Simulation summary

At the r2SCAN+rVV10 level, monoclinic Li2 O13 Ti6 in C2/m shows a pressure derivative of the average refractive index (dn/dP) of 0.38 10⁻³ per GPa, a maximum stress-optic coefficient of 31 per TPa, a highest AO figure of merit for longitudinal acoustic waves of 1.56 10⁻¹⁵ s³/kg and a maximum n⁷p²/(ρv) for Brillouin scattering of 182.6 10⁻⁹ m² s/kg.
According to DFT (PBEsol), CaMg2Pt in Pnma has a theoretical Eg of 0.0 eV.
At the r2SCAN+rVV10 level, tetragonal Ag1 La1 O1 S1 in P4/nmm shows a volume per atom of 18 Å³ per atom. When Ag1 La1 O1 S1 (P4/nmm) is measured, the volume is 18.53 Å³/atom (diffraction).
According to r2SCAN meta-GGA, a (0001) slab of trigonal B4 Cd1 Li4 in P-3m1 has a specific surface energy of 0.2 J/m2.
According to r2SCAN meta-GGA, trigonal Ag3 Br1 Cl2 in P-3m1 has a volume per atom of 22 Å³ per atom.
According to HSE06 hybrid DFT, BeGa4As4Te in R3m has a theoretical Eg of 1.3 eV.
According to HSE06 hybrid DFT, monoclinic Br1 K3 O1 in C2/m has a theoretical minimum direct band gap of 1.88 eV.
According to a calculation of effective masses (r2SCAN on HSE06+D3's structure, without spin-orbit coupling), trigonal Pt1 S2 in P-3m1 has a ⟨mh*⟩ of 0.59 m0, an electron density-of-states effective mass of 1.41 m0, an effective electron mass mn* in the direction of lowest mass of 0.31 m0, a heaviest principal electron mass of 0.34 m0, a vertical energy gap from the conduction band edge to the next band up of 0.79 eV and a hole density-of-states effective mass of 0.61 m0.
According to HSE06 hybrid DFT, trigonal La1 O6 Pb1 Sb1 in P312 has a magnetic moment of 0.0 μB per atom.
At the r2SCAN+rVV10 level, monoclinic As4 Ba2 Cd3 Mn1 in P2_1/m shows a formation enthalpy of -0.8 eV/atom.
According to r2SCAN meta-GGA, cubic B1 Lu1 Os3 in Pm-3m has a mass density of 17.38 g/cm³, a cohesive energy Ec of 7.11 eV/atom and a DOS at the Fermi level of 1.109 per eV per atom.
According to r2SCAN meta-GGA, cubic Hg3 Li1 in Pm-3m has a magnetic moment of 0.0 μB per atom.
According to HSE06 hybrid DFT, MgCuAs in P4/nmm has a theoretical minimum direct band gap of 0.41 eV.
According to r2SCAN meta-GGA, TiBH in R-3m has a formation enthalpy of -0.8 eV/atom.
According to r2SCAN meta-GGA, cubic Mn1 Ru2 Sb1 in Fm-3m has a magnetic moment of 0.0 μB per atom.
According to HSE06 hybrid DFT, (CF4)(ClF3) in Cm has a theoretical Eg of 4.8 eV.
At the r2SCAN meta-GGA level, monoclinic Al1 Ba2 Nd1 O5 in P2_1 shows an ε∞ of 3.70, a wavenumber of the lowest optical phonon at the Γ point of 48 cm⁻¹, a highest Γ-point phonon frequency including LO–TO splitting of 797 cm⁻¹ and a mean polar phonon frequency of 103 cm⁻¹.
According to HSE06 hybrid DFT, gamma-TeO2 in P2_12_12_1 has a theoretical minimum direct band gap of 4.46 eV. Experimentally, TeO2 (alpha-TeO2 (paratellurite), P41212) has a smallest direct gap of 3.79 eV (powder, diffuse reflectance spectroscopy).
At the HSE06 hybrid DFT level, monoclinic Cd3 Cs1 Na1 O4 in Cm shows a formation enthalpy of -1.1 eV/atom.
At the an independent-particle absorption spectrum (r2SCAN+rVV10, shifted to HSE06's gap) level, orthorhombic As2 Rb2 Sn1 in Ibam shows an IPA optical dielectric constant of 6.47, a spread of the absorption onset energy E_onset between polarisations of 0.02 eV and a theoretical energy of the absorption threshold above the fundamental gap of 0.38 eV.
At the G0W0 with spin-orbit coupling level, orthorhombic Au1 Li1 Na2 Te2 in Pmc2_1 shows a theoretical Eg of 1.8 eV.
According to r2SCAN+rVV10, Be(BF4)F in Cc has a mass density of 2.51 g/cm³, an energy relative to competing phases of 6 meV atom⁻¹ and a cohesive energy Ec of 5.32 eV/atom.
According to HSE06 hybrid DFT, rhombohedral Ca1 Cl3 K1 in R3m has a theoretical Eg of 6.1 eV.
According to r2SCAN+rVV10, tetragonal Ba1 Nb2 O6 Ti2 in P4/mmm has a magnetic moment of 0.0 μB per atom.